CaB2S4 [I-4] was studied in PBE0, where its volume equals 17.7 Å³ per atom.
monoclinic Ti₃CO₂ [C2/m, monoclinic] was studied in DFT-PBE, where its volume equals 10.1 Å³ per atom.
hexagonal Ti₂WN₃ [P6̄2m, hexagonal] was studied in DFT-r2SCAN, where its shear modulus equals 206 GPa and its Young's modulus equals 508 GPa.
cubic Hf₂MnIr [Fm3̄m, cubic] was studied in DFT-r2SCAN, where its volume equals 16.5 Å³ per atom.
Within DFT-r2SCAN, cubic TaOs₂Be [Fm3̄m, cubic] is found to have a formation energy of -0.25 eV per atom.
rhombohedral La₃Mg₄Cd₄ [R3̄m, rhombohedral] was studied in DFT-r2SCAN (remark: the magnetic order is undecided), where its net magnetic moment equals 0.04 μB per atom.
hexagonal Y₂CBr [P6₃/mmc, hexagonal] was studied in DFT-r2SCAN, where its density equals 5.39 g/cm³, its energy above competing phases equals -19 meV/atom, its cohesive energy equals 5.46 eV/atom and its states at Fermi level equals 0.47 per eV per atom.
Within r2SCAN+U+rVV10, rhombohedral CoThI₆ [R3̄, rhombohedral] is found to have a calculated band gap of 1.98 eV.
Within DFT-r2SCAN, orthorhombic KNaCoN [Pmmm, orthorhombic] is found to have a formation energy of -0.07 eV per atom.
SrAgP [P-6m2] was studied in HSEsol, where its calculated band gap equals 0.00 eV.
Within DFT-r2SCAN, Mg2NiH4 [I-42m] is found to have an electronic permittivity by r2SCAN of 6.98.
orthorhombic Ta₃BeN [Cmcm, orthorhombic] (wavelength: 633, thickness: 10) was studied in r2SCAN, for the best-conducting or the mean polarisation, where its energy of the lowest plasmon for the best-conducting or the mean polarisation equals 21.62 eV.
Within DFT-HSE06, monoclinic Mg₃PoSe₂ [Cc, monoclinic] is found to have a calculated least direct gap of 2.35 eV.
tetragonal RbKMnCl₅ [P4/nmm, tetragonal] was studied in r2SCAN+U, where its density equals 2.54 g/cm³ and its energy above competing phases equals 7 meV/atom.
Within r2SCAN+rVV10, tetragonal Li₂CuVS₄ [P4̄2m, tetragonal] is found to have a net magnetic moment of 0.00 μB per atom.
rhombohedral potassium magnesium hydride [R3̄, rhombohedral] was studied in DFT-HSE06, where its volume equals 14.8 Å³ per atom. In the lab, KMgH3 (Pm-3m) shows a volume of 13.04 Å³/atom (diffraction).